Compound & Symmetry & System & Theory & Result & experiment \\
\hline
Co1 Gd1 Pb1 Si2 & C2 & - & DFT (PBEsol) & density of states within about 0.4 eV of the Fermi level 0.589 states/eV per atom; spin polarisation near the Fermi level -33.57 %; largest spin moment on one atom 6.923 μB; energy relative to the I4mm order 5.044 meV/atom & - \\
Ag2 O4 Si1 Zn1 & Pc & +1.6% isotropic strain within the (001) plane & PET-MAD-S 1.6 (machine-learned potential) & volume 13 Å³/atom & unstrained Ag2 O4 Si1 Zn1 (Pc): volume 12.98 Å³/atom (diffraction) \\
calcium zirconate (CaZrO$_{3}$) & R-3c & - & MACE-MPA-0 (machine-learned potential) & elastic constant C11 261.6 GPa; elastic constant C12 153.0 GPa; elastic constant C13 91.60 GPa; elastic constant C33 205.7 GPa; elastic constant C44 0.58 GPa & - \\
Ge2 N2 O1 & Imm2 & +2% biaxial (100) strain at constant perpendicular cell length & PBEsol+D3(BJ) & hole mass (harmonic mean over directions) 1.303 m_e & - \\